Computed values

When Au$_2$SbAsO$_8$ (C2, no. 5) is calculated with HSE06@PBE, the calculated band gap is 3.5 eV.
We ran RPBE on a (100)-oriented surface of PdNiGe (P4/nmm, no. 129) (7.3 Å thin film) and found that its work function is 4.2 eV.
We ran PBEsol on a (010)-oriented surface of VMo$_3$ (Cmmm, no. 65) (8.8 Å thin film) and found that its density of states within about 0.2 eV of the Fermi level is 0.874 states/eV per atom.
We ran WC on rock-salt lanthanum monoselenide (Fm$\bar{3}$m, no. 225) and found that its calculated band gap is 0.0 eV. As measured, it has a band gap of 0 eV (NaCl type, a metal, no gap).
When neutral antisite Te on the Se sublattice (TeSe) (site 1 of 2) in Zn$_4$Se$_2$STe (Pm, no. 6) (32-atom supercell, elemental reference states) is calculated with PBE+D4 (remark: doubtful: it includes the strain energy of another functional's geometry), the defect formation energy is 0.7 eV.
When an ultrathin sheet of cadmium chloride (CdCl$_2$) (R$\bar{3}$m, no. 166) (2-layer slab) is calculated with LDA, the ionization potential is 8.1 eV.
We ran PET-MAD-S 1.6+D3(BJ) (machine-learned potential) on the (001) surface of rock-salt NaF (Fm-3m) (9.3 Å film) and found that its surface energy is 0.5 J/m².
When a Ga substitutional on In (GaIn) in LiInOTe (Pmm2, no. 25) (1 out of 8) is calculated with LDA, the density of states within about 0.4 eV of the Fermi level is 0.211 states/eV per atom.
When the (10-10) surface of delta′-NbN (P63/mmc) (7.7 Å film) is calculated with PBEsol, the density of states within about 0.2 eV of the Fermi level is 0.468 states/eV per atom.
When a (11$\bar{2}$0)-oriented surface of LaAgCu (P$\bar{6}$m2, no. 187) (9.2 Å thin film) is calculated with PBE, the mean distance to the nearest neighbour is 2.797 Å, the distance between the film's outermost nuclei is 7.060 Å and the shortest distance between two atoms is 2.618 Å.
We ran PBE on WMoN$_2$ (Imm2, no. 44) and found that its density of states within about 0.2 eV of the Fermi level is 0.534 states/eV per atom and its mean Fermi velocity is 5.763 10⁵ m/s.
When Li$_3$Cl$_2$I (I4/mmm, no. 139) is calculated with HSEsol, the calculated band gap is 5.5 eV.
We ran PBEsol on a (100)-oriented surface of VTaO$_4$ (Cmmm, no. 65) (13.1 Å thin film) and found that its mean distance to the nearest neighbour is 1.913 Å, its distance between the film's outermost nuclei is 12.42 Å and its shortest distance between two atoms is 1.785 Å.
We ran RPBE on Fe$_4$Co (C2/m, no. 12) (remark: doubtful: it includes the strain energy of another functional's geometry) and found that its energy of formation is 0.3 eV per atom.
We ran r2SCAN on a sheet of BiSbTe3 and found that its electron affinity is 4.1 eV.
When the (110) surface of Ti2RuAl (P4/mmm) (8.8 Å film) is calculated with SCAN, the work function is 4.6 eV.
When SrCa$_5$ (C2/m, no. 12) is calculated with PBE, the lattice constant a is 6.865 Å, the lattice constant b is 11.92 Å and the lattice constant c is 6.852 Å.
We ran PBE+D3(BJ) on Ti2ZrSSe5 (P3m1) and found that its density of states within about 0.4 eV of the Fermi level is 0.263 states/eV per atom.
When a (100)-oriented surface of MnP-type nickel monosilicide (7.6 Å thin film) is calculated with PBEsol, the work function is 4.9 eV. Experimentally, NiSi (Pnma) has a work function of 4.7 eV.
When an ultrathin sheet of Sn$_2$GeSe$_6$ (P$\bar{3}$1m, no. 162) (1 monolayer) is calculated with PBEsol+D3, the electron affinity is 5.2 eV.
When neutral antisite Mg on the Al sublattice (MgAl) (4-fold site) in magnesium aluminate (MgAl$_2$O$_4$) (Imma, no. 74) (28-atom supercell) is calculated with r2SCAN (remark: doubtful), the net spin moment of the cell is 0.996 μB.
When the (110) surface of L10 NiCu (P4/mmm) (3.4 Å film) is calculated with LDA, the mean distance to the nearest neighbour is 2.357 Å, the distance between the film's outermost nuclei is 1.731 Å and the shortest distance between two atoms is 2.315 Å.
When a (0001)-oriented surface of hexagonal germania (9.5 Å thin film) is calculated with LAK, the electron affinity is 4.4 eV.
When a (0001)-oriented surface of C40 niobium disilicide (P6$_2$22, no. 180) (6.6 Å thin film) is calculated with RPBE, the work function is 3.9 eV. In experiments on NbSi2 (P6222), the work function is 4.18 eV (298 K).
When a (0001)-oriented surface of MnCo$_2$ (P$\bar{3}$m1, no. 164) (17.8 Å thin film) is calculated with r2SCAN (remark: doubtful: it includes the strain energy of another functional's geometry), the surface energy is 2.4 J/m².
We ran PBEsol on a Ta substitutional on Ti (TaTi) in TiNiSi$_2$ (P4/mmm, no. 123) (1 out of 8) and found that its lattice constant a is 3.784 Å, its lattice constant c is 3.498 Å, its mean distance from the doped site to its 12 nearest neighbours is 2.646 Å and its change in volume per atom is 0.772 %.
We ran PET-OMat-S (machine-learned potential) on HfZr$_5$C$_2$N$_4$ (Pm, no. 6) and found that its energy of formation is -1.6 eV per atom.
We ran PET-OMAD-S (machine-learned potential) on LaS (I4/mmm) and found that its volume is 25 Å³ per atom. As measured, LaS (Fm-3m) has a volume of 24.24 Å³/atom (diffraction).
When a (10$\bar{1}$1)-oriented surface of titanium monoxide (TiO) (P$\bar{6}$2m, no. 189) (9.5 Å thin film) is calculated with PBEsol, the mean distance to the nearest neighbour is 1.964 Å, the distance between the film's outermost nuclei is 8.768 Å and the shortest distance between two atoms is 1.894 Å.
We ran CHGNet 0.3.0+D3(BJ) (machine-learned potential) on wurtzite indium phosphide and found that its volume is 25 Å³ per atom. When InP (F-43m) is measured, the volume is 25.03 Å³/atom (diffraction).
When the (11-20) surface of NiCo2SiGe (P-6m2) (7.6 Å film) is calculated with PBE, the mean distance to the nearest neighbour is 2.317 Å, the distance between the film's outermost nuclei is 6.230 Å and the shortest distance between two atoms is 2.178 Å.
When Sr$_2$VReO$_6$ (Fm$\bar{3}$m, no. 225) is calculated with optB88-vdW (remark: doubtful), the density of states within about 0.4 eV of the Fermi level is 0.430 states/eV per atom and the largest spin moment on one atom is 0.680 μB.